Computed values

Crystal & Symmetry & Case & Method & Remark & Result & experiment \\
\hline
orthorhombic HfTiNi2Si2 & Amm2, no. 38 & biaxial ε∥ = +3%, (001) plane & DFT-r2SCAN & - & largest Ti–ligand distance in the first coordination shell 2.697 angstrom; lattice strain Δd/d0 of the (001) planes -3.587 % & - \\
MnFe3Al4 & P4/mmm & - & r2SCAN+rVV10 & - & formation energy -0.20 eV per atom & - \\
monoclinic Al3Se2S & C2/c, no. 15 & - & PET-MAD-S 1.6 (machine-learned potential) & - & volume 18.7 Å^3/atom & - \\
triclinic Y2Ag2MgGa2 & P-1, no. 2 & ordered C2/m structure & HSE03+SOC & - & electronic density of states near the Fermi level (within about 0.4 eV) 0.478 states/eV per atom & - \\
tetragonal UPSe & P4/nmm, no. 129 & +2.4% uniaxial deformation along [001] & rMS-RPBEl & - & calculated bandgap energy 0.00 eV & - \\
monoclinic PtS2F2 & C2/m, no. 12 & at 1.5 GPa & r2SCAN+rVV10 & - & volume 17.7 Å^3/atom & - \\
In & I4/mmm & - & DFT-r2SCAN & - & reflectivity at 589 nm 88.67 %; index of refraction n for 589 nm light 1.177; optical constant k at λ = 589 nm 6.066; index of refraction n for 193 nm light 0.119; optical constant k at λ = 193 nm 1.829 & refractive index 1.03 (at 633 nm) \\
V5Ge3 & P63/mcm & -1.5% biaxial strain in the (0001) plane & CHGNet 0.3.0 (machine-learned potential) & - & volume 13.9 Å^3/atom & unstrained V5Ge3 (P63/mcm): volume 14.23 Å³/atom (diffraction) \\
BaAlBr6 & Fm-3m & - & AM05 & - & volume 44.1 Å^3/atom & - \\
monoclinic Sr6SSe3Te2 & C2/m, no. 12 & with the lattice vectors of Ba6SSe3Te2 & DFT-HSE06 & - & calculated Eg (direct) 2.901 eV & - \\
rhombohedral CuBiS2 & R-3m, no. 166 & - & DFT-PBEsol & - & volume 19.1 Å^3/atom & CuBiS2 (Pnma): volume 21.85 Å³/atom (diffraction) \\
GaGe & F-43m & on the lattice of SnGe & DFT-r2SCAN & without LO-TO splitting & highest-frequency Γ mode without LO–TO splitting 125 cm-1 & - \\